First-principles data

[PET-OMat-S (machine-learned potential)] Ga2AlP3 [C2], (100) surface, 17.3 Å film: E_surf = 0.83 J m-2
[LDA+U+SOC] trirutile Ta2NiO6: largest local magnetic moment (spin contribution) = 1.768 Bohr magnetons, maximum absolute site-resolved orbital moment m_orb = 0.253 Bohr magnetons; vs observed: ordered moment = 1.6 μB (for Ni, 1.5 K, neutron powder diffraction)
[r²SCAN] AlGa3P2As2 [Fmm2], neutral arsenic vacancy defect (v_{As}), 32 atoms per supercell: average nearest-neighbor outward relaxation at the defect site = -0.135 Å, maximum host-atom displacement = 0.540 Å
[HSE06] BiAu2In [Pm], neutral bismuth vacancy defect (v_{Bi}), 24-atom supercell, elemental reference states (remark: doubtful: it includes the strain energy of another functional's geometry): E_f = 0.86 eV
[optB88-vdW] TiSn2O4 [P42/mbc]: calculated largest eigenvalue gap in the neighborhood of the Fermi level = 1.021 eV, calculated ε(lowest unoccupied) − ε(highest occupied) = 1.021 eV; vs observed: optical gap = 1.5 eV (roughly, the onset of the photovoltage, at an unstated temperature, by surface photovoltage spectroscopy, on a powder)
[HSE06+D3] InBiTe3 [P21/m]: volume = 40.0 Å^3/atom
[r2SCAN+D3(BJ)] Ga4Zn4Y3 [C2/m], neutral interstitial oxygen atom (O_{i}), 33-atom supercell, elemental reference states (remark: doubtful: it includes the strain energy of another functional's geometry): E_f = -3.64 eV
[r²SCAN] Sr2Ti2Bi2OF2 [I4/mmm], (100) surface, 4.1 Å film: E_vac − E_VBM = 3.37 eV
[SOGGA] TiHfSSe3 [C2/m], 2D form, layer number N = 1: DOS near EF (about ±0.2 eV) = 0.155 states/eV per atom
[PBEsol] SnLaMg [I4/mmm], neutral lanthanum vacancy defect (v_{La}), 30 atoms per supercell (remark: doubtful: the average over energy may be far from the value at the Fermi level itself, and can even change the other way): DOS near EF (about ±0.4 eV) = 0.594 states/eV per atom
[r²SCAN] AuPtW(100) [P4/nmm], film thickness 5.5 Å: E_surf = 1.91 J m-2
[PET-OMat-S+D3(BJ) (machine-learned potential)] Cd3STe2(100) [Imm2], film thickness 11.1 Å: E_surf = 0.39 J m-2
[optB88-vdW] PtSnHfS6 [P312]: calculated smallest direct gap = 1.367 eV
[HSE06] rutile SnO2, silicon incorporated on the oxygen sublattice (Si_{O}), site fraction 1/16: c = 3.273 Å, mean dopant-site bond length (CN = 3) = 2.216 Å, change in cell volume per atom = 6.255 %
[PBEsol] InCuSTe [Cc]: frequency of the lowest Γ-point optical mode (negative values denote imaginary frequencies) = 57.54 cm-1
[TM] ZrTiCN [R3m], oxygen incorporated on the nitrogen sublattice (O_{N}), site fraction 1/7 (remark: doubtful: it includes the strain energy of another functional's geometry): substitution energy = -2.04 eV